First-principles data

Ti-Pt-Au compound Ti$_{3}$Pt$_{2}$Au in P4/mmm, No. 123 by DFT-PBEsol (remark: without LO-TO splitting) => highest zone-center phonon frequency 246 cm-1
HfZr$_{3}$O$_{8}$ (hafnium zirconium oxide) in P2/m, No. 10 by DFT-PBEsol (remark: doubtful) => mean electron effective mass 0.82 m_e
Sc-Zn-Ga compound ScZnGa$_{2}$ in R$\bar{3}$m, No. 166 by PET-MAD-S 1.6 (machine-learned potential) => shear modulus (Hill average) 34.24 GPa, Young's modulus (Hill average) 90.20 GPa, elastic constant C11 146.5 GPa, elastic constant C12 60.70 GPa, elastic constant C13 50.36 GPa, elastic constant C33 127.9 GPa
Cs2La2SSe3 in P3m1, +1.5% biaxial strain in the (0001) plane by DFT-r2SCAN => volume 36 Å³/atom
LuCuGe in P63mc by PET-OMAD-S (machine-learned potential) => volume 17 Å³/atom
V4Se3S5 in Cm by rVV10 => density of states within about 0.4 eV of the Fermi level 0.629 states/eV per atom, spin polarisation near the Fermi level 12.83 %, shear modulus (Hill average) 20.59 GPa, Young's modulus (Hill average) 52.76 GPa, highest zone-centre vibration of the computed cell 379.8 cm⁻¹, largest spin moment on one atom 0.808 μB
CaSnO$_{3}$ (calcium tin oxide) in Imma, No. 74 by rigid-ion Morse (force field) => volume 12 Å³/atom; vs measured: CaSnO3 (Pm-3m): volume 10.97 Å³/atom (diffraction)
Ru$_{2}$TiCN$_{2}$ in P$\bar{3}$m1, No. 164 by r²SCAN+SOC => volume 10 Å³/atom
Mg3CdSTe3 in R3m by PBEsol+D3(BJ) => lowest optical phonon at the zone centre (negative if imaginary) 38.37 cm⁻¹
Bi$_{3}$LuO$_{4}$Br$_{4}$ in I4mm, No. 107 by SevenNet-l3i5+D3(BJ) (machine-learned potential) => bulk modulus 38 GPa
Sc2TeSe in R-3m by PET-OMat-S (machine-learned potential) (remark: without LO-TO splitting) => highest zone-center phonon frequency 238 cm-1
Li$_{2}$TiF$_{6}$ (lithium titanium fluoride) in P$\bar{3}$1m, No. 162 by DFT-PBEsol => static dielectric constant 11
Ca$_{2}$LaNbO$_{6}$ (calcium lanthanum niobium oxide) in R3, No. 146, -2% biaxial strain in the (0001) plane by DFT-PBEsol => calculated band gap 3.7 eV
BaSrAuAs (barium strontium gold arsenide) in F$\bar{4}$3m, No. 216 by MACE-MPA-0 (machine-learned potential) => longitudinal speed of sound in a polycrystal 2.874 km/s, transverse speed of sound in a polycrystal 1.605 km/s, elastic Debye temperature 170.0 K
Hf-Ti-Ta-Pd compound HfTiTaPd in P4mm, No. 99 by DFT-HSE06 => density of states within about 0.2 eV of the Fermi level 0.685 states/eV per atom, mean Fermi velocity 4.910 10⁵ m/s
Sr-Mg-Zn compound Sr$_{2}$MgZn in P4/mmm, No. 123, +3.38% shear strain between [100] and [001] by DFT-HSE06 => density of states within about 0.2 eV of the Fermi level 0.687 states/eV per atom, mean Fermi velocity 4.263 10⁵ m/s, energy relative to the unstrained cell 2.616 meV/atom, shear stress 0.732 GPa
ZrV$_{2}$C$_{2}$ (zirconium vanadium carbide) in R$\bar{3}$m, No. 166 by optB88-vdW => formation energy -0.6 eV/atom
BaCa8As6 in R-3 by DFT-r2SCAN (remark: without LO-TO splitting) => highest zone-center phonon frequency 237 cm-1
Ti$_{2}$Fe$_{3}$P$_{2}$ (titanium iron phosphide) in R3m, No. 160, on the lattice of Ti2Ru3P2 by DFT-HSE06 (remark: without LO-TO splitting) => highest zone-center phonon frequency 322 cm-1
Sn$_{2}$PtS$_{6}$ (tin platinum sulfide) in P$\bar{3}$m1, No. 164 by rVV10 => hole mass (harmonic mean over directions) 1.732 m_e, shear modulus (Hill average) 24.11 GPa, Young's modulus (Hill average) 60.70 GPa, elastic constant C11 138.7 GPa, elastic constant C12 40.07 GPa
full-Heusler GaCo$_{2}$Fe, -0.75% uniaxial strain along [111] by DFT (LDA) => density of states within about 0.2 eV of the Fermi level 0.365 states/eV per atom, mean Fermi velocity 4.945 10⁵ m/s, spin polarisation near the Fermi level 25.50 %, largest spin moment on one atom 2.653 μB
rhombohedral Bi in R-3m, +1.6% biaxial strain in the (11-20) plane, other dimensions held by HSE12 => density of states within about 0.2 eV of the Fermi level 0.039 states/eV per atom
TiSiC$_{2}$ in P3m1, No. 156 by PET-OMAD-S (machine-learned potential) => volume 12 Å³/atom
KLiCdSe2 in I-4m2 by DFT-PBEsol => volume 25 Å³/atom
WC-type HfS in P$\bar{6}$m2, No. 187, +2.4% biaxial strain in the (11-20) plane by mBEEF => volume 17 Å³/atom
KAlO$_{2}$ (potassium aluminum oxide) in P$\bar{3}$m1, No. 164 by DFT-HSE06 => calculated smallest direct gap 6.322 eV
CsRbV$_{2}$N$_{4}$ (cesium rubidium vanadium nitride) in F$\bar{4}$3m, No. 216 by DD-RSH-CAM => calculated smallest direct gap 1.408 eV
GaWCN in P3m1 by OFR2 => formation energy 0.0 eV/atom
BaZrF$_{6}$ (barium zirconium fluoride) in Cmme, No. 67, +3% biaxial strain in the (001) plane, other dimensions held by DFT-PBEsol => energy relative to the unstrained cell 14.85 meV/atom, mean in-plane stress, positive in tension 4.954 GPa
Sc4PAs3 in Cmmm, +1.5% uniaxial strain along [010] by DFT-PBEsol (remark: without LO-TO splitting) => highest zone-center phonon frequency 299 cm-1
Ta-V-Cr-Ru compound TaVCrRu in P4mm, No. 99 by HSEsol => lowest optical phonon at the zone centre (negative if imaginary) 141.4 cm⁻¹
Cs$_{3}$Ag$_{2}$I (cesium silver iodide) in P4/mmm, No. 123 by DFT-r2SCAN (remark: doubtful) => static dielectric constant 9